(10-11) hexagonal SmGa2 surface (space group P6/mmm)
functional: DFT-r2SCAN
surface energy per unit area: 1.13 J/m2

Mg3MoN4 (space group Pmn21), (120) surface
functional: DFT-r2SCAN
surface energy per unit area: 1.33 J/m2

Zr2CuSb3 (space group P-4m2)
functional: DFT-r2SCAN
formation energy: -0.53 eV atom⁻¹

Cr2(PO4)(P2O7) (space group C2/c), (100) surface
functional: DFT-r2SCAN
work function: 6.93 eV

hexagonal Mn3Fe2Ge3 (space group P6_3/mcm)
functional: DFT-r2SCAN
formation energy: -0.14 eV atom⁻¹

cubic Sc2PtSn (space group Fm-3m)
functional: r2SCAN+rVV10
formation energy: -0.89 eV atom⁻¹

NdAu3In3 (space group Pmmn), (120) surface
functional: DFT-r2SCAN
work function: 4.10 eV

(001) orthorhombic TbAgGa2 surface (space group Pnma)
functional: DFT-r2SCAN
work function: 3.49 eV

orthorhombic Mg2GaPN4 (space group Pmn2_1)
functional: r2SCAN+rVV10
V/N: 10.9 Å^3/atom

(210) orthorhombic WCoB surface (space group Pnma), nonmagnetic calculation
functional: DFT-r2SCAN
surface energy per unit area: 3.41 J/m2

rhombohedral ordered HgTe0.8Se0.2 (space group R3m)
functional: HSE06+D3
total magnetic moment per atom: 0.00 Bohr magnetons per atom

orthorhombic Y3VO6 (space group Cmc2_1)
functional: r2SCAN+U
V/N: 13.4 Å^3/atom

tetragonal Mn3O4 (space group I4_1/amd)
functional: PBEsol+DMFT at 600 K, paramagnetic
largest DMFT instantaneous local moment m_inst along the spin quantisation axis: 4.83 μ_B
maximum persistent local magnetic moment along one axis in the paramagnetic state (DMFT): 4.81 μ_B
E_g (DMFT, paramagnetic): 2.36 eV

triclinic Fe2GeO5 (space group P-1)
functional: r2SCAN+U
G: 75 GPa
modulus of elasticity in tension: 191 GPa

Ca3P2 (space group P-3m1)
functional: diffusion Monte Carlo on cohesion (with LDA's fixed nodes)
DMC atomization energy per atom: 3.71 eV atom⁻¹

pyrochlore Nd2Sn2O7
functional: DFT-r2SCAN
formation energy: -2.79 eV atom⁻¹
lab value: formation enthalpy = -3061 kJ/mol (drop solution calorimetry with the oxides' enthalpies)

monoclinic Zr5S2 (space group C2/c)
functional: DFT-r2SCAN
bulk elastic modulus: 125 GPa

RbScTe2 (space group R-3m)
functional: G0W0@r2SCAN
minimum over k of E_c(k) − E_v(k) in r2SCAN-based G0W0: 2.77 eV
smallest vertical gap minus band gap by single-shot GW on r2SCAN orbitals: 0.62 eV

tetragonal ScPd2Si2 (space group I4/mmm)
functional: DFT-r2SCAN
computed electronic band gap: 0.00 eV

Nb4CoSi (space group P4/mcc), (332) surface, no spin
functional: DFT-r2SCAN
surface energy per unit area: 2.63 J/m2

rhombohedral MgFe2Cr3O8 (space group R3m)
functional: the RPA on the spins' coupling (on r2SCAN+U's orbitals)
FM stabilisation energy in the random-phase approximation (RPA): -44 meV per magnetic atom

tetragonal LiAu2Cd (space group I-4m2)
functional: DFT-r2SCAN
formation energy: -0.41 eV atom⁻¹

zircon-type ScAsO4
functional: derived from r2SCAN and from AFQMC on cohesion (with the RPA's size correction)
volumetric cohesive energy from auxiliary-field quantum Monte Carlo: 0.4812 eV/Å³

Ti2Ni-type Hf2Rh
functional: DFT-r2SCAN
V/N: 19.4 Å^3/atom

Fe4CoGa (space group P4/mmm), (001) surface
functional: DFT-r2SCAN
work function: 4.47 eV

tetragonal NbBO4 (space group I4_1/amd)
functional: DFT-HSE06
computed electronic band gap: 4.24 eV

(100) monoclinic LiLa2MoO6 surface (space group P2_1/c)
functional: DFT-r2SCAN
surface energy per unit area: 0.92 J/m2

(111) tetragonal FePd15Sn4 surface (space group P4/mmm)
functional: DFT-r2SCAN
surface energy per unit area: 1.53 J/m2

MnP-type ZrTe (space group Pnma)
functional: r2SCAN+rVV10
total magnetic moment per atom: 0.00 Bohr magnetons per atom

zircon-type ZrSiO4
functional: DFT-HSE06
computed electronic band gap: 6.49 eV
lab value: band gap = 7.1 eV (estimate from synchrotron-excited luminescence spectra)

Fe6CoGe (space group R-3m)
functional: DFT-r2SCAN
largest local moment: 2.86 μ_B
J_s: 2.12 T
Fermi-level spin polarization magnitude: 21 %
energetic preference for ferromagnetism over the lowest-lying alternative ordering: 161 meV per magnetic atom

chalcopyrite CaGeN2
functional: DFT-r2SCAN
V/N: 13.1 Å^3/atom